Within r2SCAN meta-GGA, the potassium thallium iron oxide K$_2$TlFe$_3$O$_6$ [C2] is found to have a largest atomic moment of 3.49 μB, a magnetisation of 0.00 T and a lead of parallel spins over the best other order of -464 meV per magnetic atom. Within r2SCAN meta-GGA, Cr2IrN [P63/mmc] is found to have a largest atomic moment of 2.12 μB, a magnetisation of 0.00 T, a size of the spin polarisation at Fermi level of 0.0 % and a lead of parallel spins over the best other order of -302.8 meV per magnetic atom. Within r2SCAN meta-GGA, CrRu$_3$ intermetallic [P6$_3$/mmc] is found to have a largest atomic moment of 2.39 μB, a magnetisation of 0.17 T, a size of the spin polarisation at Fermi level of 3 % and a lead of parallel spins over the best other order of 16 meV per magnetic atom. As measured, MoNiO4 (C2/m) has an ordered moment of 1.45 μB (for Ni, 1.5 K, neutron powder diffraction). wolframite-type MoNiO$_4$ [P2/c] was studied in r2SCAN+U, where its largest atomic moment equals 1.69 μB and its magnetisation equals 0.00 T.